DFT results

DFT-HSE06 gives Nb2Re2STe7 (P3m1) (remark: doubtful) a magnetic moment of 0.29 μB per atom.
r2SCAN+rVV10 gives In2Sn2O5 (P-3m1) a cell volume per atom of 14.5 Å^3/atom.
evGW0@r2SCAN predicts that KZnInCl6 (P312) has a calculated band gap of 6.88 eV.
As measured, Mn3Ge (Pm-3m) has an ordered moment of 0.87 μB (powder, for Mn, saturation magnetisation per Mn). r2SCAN+rVV10 predicts that L12 Mn3Ge (Pm-3m) has an electronic DOS in a window of about ±0.2 eV centered on the Fermi energy of 0.606 states/eV per atom, a ⟨v_F⟩ of 2.823 10⁵ m/s, a degree of spin polarisation around E_F of -45.23 % and a maximum spin magnetic moment on a single atom of 3.178 μB.